Compound & Symmetry & System & Method & Remark & Result & experimental value \\
\hline
Mn3Si & Fm-3m & transition: Curie & r2SCAN meta-GGA & - & energy of disordered spins above the order 57 meV per spin; share of their size that disordered spins keep 101 %; change of pressure as the spins disorder -0.8 GPa & - \\
intermetallic Fe$_4$Co & I4/m & - & r2SCAN meta-GGA & - & shear modulus 86 GPa; Young's modulus 223 GPa & - \\
thorium rhodium germanide (ThRh$_2$Ge$_2$) & I4/mmm & - & r2SCAN meta-GGA & - & shear modulus 75 GPa; Young's modulus 194 GPa & - \\
strontium gallium nitride (Sr$_3$GaN$_3$) & P6$_3$/m & - & an optimally tuned hybrid (PBE-based, with a spin-orbit correction) & - & computed excess of the least direct gap over the band gap, by the optimally tuned hybrid 0.10 eV & - \\
zirconium beryllium arsenide (Zr$_2$BeAs) & P2$_1$/m & - & r2SCAN meta-GGA & - & formation energy -0.89 eV/atom & - \\
intermetallic Y$_3$Fe$_4$Al$_2$ & P$\bar{1}$ & - & r2SCAN meta-GGA & - & volume 17.9 Å³/atom & - \\
Cu$_4$Al$_3$Sb(SO$_4$)$_8$ & C2/m & - & DD-r²SCANH with spin-orbit coupling & - & computed band gap 6.03 eV & - \\
Fe3Ir13 & Im-3m & - & r2SCAN meta-GGA & - & volume 13.9 Å³/atom & - \\
chalcopyrite silver thiogallate(110) surface & - & - & DFT (PBEsol) & - & ionization energy 5.98 eV & - \\
tin telluride (Sn$_5$Te$_7$) & C2/m & (20$\bar{3}$) surface plane & r²SCAN+rVV10 & - & work function 4.99 eV & - \\
β-tin(II) sulfide & Cmcm & - & G0W0 with spin-orbit coupling & - & computed band gap 0.63 eV & SnS (alpha-SnS, orthorhombic Pnma): band gap = 1.05 eV \\
Ta3VCr7Al & P3m1 & (0001) surface, no spin & r2SCAN meta-GGA & - & surface energy 2.88 J/m2 & - \\
intermetallic La$_5$MgIn$_3$ & P6$_3$/mcm & - & r2SCAN meta-GGA & - & computed band gap 0.00 eV & - \\
Hg(SH)Br & P63mc & - & r²SCAN+rVV10 & - & density 5.95 g/cm³; energy above competing phases 72 meV/atom; cohesive energy 2.19 eV/atom & - \\
thallium niobium telluride (TlNb$_6$Te$_8$) & P$\bar{3}$ & - & r2SCAN meta-GGA & - & shear modulus 43 GPa; Young's modulus 106 GPa & - \\
intermetallic La$_{12}$Ni$_6$Ga(111) surface & Im$\bar{3}$ & ISPIN = 1 & r2SCAN meta-GGA & - & surface energy 0.84 J/m2 & - \\
ilmenite-type MgGeO3 & R-3 & ion: Cu, by: interstitial, directions: 1 & a search for hops corrected in HSE06 (with a learned potential, which alone relaxed some or all structures) & - & migration barrier for interstitial Cu along the easiest path, by HSE06 0.919 eV & - \\
niobium vanadium boride (Nb$_2$VB$_6$) & P6/mmm & (10$\bar{1}$3) surface plane & the study of adsorption in HSE06+D4 (starting from r²SCAN's structures) & - & adsorption energy of O by HSE06+D4 -1.43 eV & - \\
calcium gold silicide (CaAu$_2$Si) & Pnma & (110) surface plane & r2SCAN meta-GGA & - & work function 3.89 eV & - \\
lanthanum telluride (La$_3$Te$_4$) & I$\bar{4}$3d & (100) surface plane & DFT (PBEsol) & - & surface energy 0.59 J/m2 & - \\
wurtzite MgSe & P63mc & neutral Mg vacancy, Mg-rich & r2SCAN meta-GGA & - & formation energy 5.75 eV & - \\
lead hafnium sulfide (PbHfS$_3$) & Pnma & - & r²SCAN+rVV10 & - & energy of the cheapest swap of two unlike atoms 2.43 eV & - \\
mercury indium selenide (Hg$_4$In$_5$Se) & R$\bar{3}$m & (10$\bar{2}$) surface plane & r²SCAN+rVV10 & - & surface energy 0.46 J/m2 & - \\
Cu3Al & Pmmn & (021) surface, slab: large & r2SCAN meta-GGA & - & adsorption energy of F by r2SCAN -1.321 eV & - \\
Cs3BS3 & P21/c & - & HSE06 hybrid DFT & - & net magnetic moment 0.00 μB/atom & - \\
LiGdS2 & R-3m & - & r2SCAN meta-GGA & - & density 4.53 g/cm³; energy above competing phases -34 meV/atom; cohesive energy 4.94 eV/atom & - \\
barium europium erbium telluride (BaEu$_7$Er$_8$Te$_{16}$) & R$\bar{3}$m & - & r²SCAN+rVV10 & 4f levels left out & computed band gap 0.00 eV & - \\
YCCl & C2/m & - & r²SCAN+rVV10 & - & bulk modulus 36 GPa & - \\
rhombohedral antimony triselenide & R$\bar{3}$m & - & r²SCAN+rVV10 & - & volume 27.2 Å³/atom & Sb2Se3 (Pnma): volume = 27.09 Å³/atom (diffraction) \\
tin sulfide (Sn$_3$S$_4$) & C2/m & neutral Sn-site vacancy, Sn-rich conditions & r²SCAN+rVV10 & - & formation energy 1.41 eV & - \\
bismuth palladium telluride (BiPd$_2$Te$_2$) & P6$_3$/mmc & (0001) surface plane & r2SCAN meta-GGA & - & adsorption energy of OH by r2SCAN 1.16 eV; adsorption energy of OOH by r2SCAN 4.55 eV; adsorption energy of OH less that of OOH by r2SCAN -3.389 eV & - \\
EuGe2-type calcium disilicide & - & - & r2SCAN meta-GGA & - & density 2.49 g/cm³; energy above competing phases 20 meV/atom; cohesive energy 4.22 eV/atom; states at Fermi level 0.16 per eV per atom & CaSi2 (C12, R-3m): density = 2.5 g/cm³ \\